Computed values

Formula	Symmetry	Method	Volume [Å³ per atom]	measured
CuNi$_{2}$Ti	Pmmn, orthorhombic	DFT (r2SCAN)	12	-
ZnNi$_{2}$Ge	P4/mmm, tetragonal	DFT (r2SCAN)	12	-
UPbRb$_{2}$S$_{4}$	P2/m, monoclinic	r2SCAN+rVV10	29	-
Ag$_{2}$Mg$_{4}$Ba$_{3}$	C2/m, monoclinic	DFT (r2SCAN)	34	-
La2MgAu4Sn3	P-4m2	DFT (r2SCAN)	24	-
SrMg2PtGa	I4mm	DFT (r2SCAN)	23	-
C12H13CsO9	P-1	r2SCAN+rVV10	9	-
AlB2-type hafnium diboride	P6/mmm, hexagonal	DFT (r2SCAN)	10	volume = 9.90 Å³/atom (diffraction)
Ba$_{6}$SbPo$_{2}$I$_{3}$	C2/m, monoclinic	r2SCAN+rVV10	44	-
Al$_{2}$PtMg	Cmcm, orthorhombic	DFT (r2SCAN)	17	-
SnPd$_{12}$Sb$_{3}$	P4/mmm, tetragonal	DFT (r2SCAN)	16	-
PuTbK$_{2}$Te$_{4}$	P2/m, monoclinic	r2SCAN+rVV10	36	-
AuAg$_{7}$Pd$_{4}$	P$\bar{1}$, triclinic	DFT (r2SCAN)	16	-
Ga$_{2}$Cu$_{2}$Sc$_{3}$	Immm, orthorhombic	DFT (r2SCAN)	18	-
lithium indium telluride	Pna2$_{1}$, orthorhombic	r2SCAN+rVV10	33	-
MgCa$_{2}$Sr$_{3}$	Cmmm, orthorhombic	DFT (r2SCAN)	45	-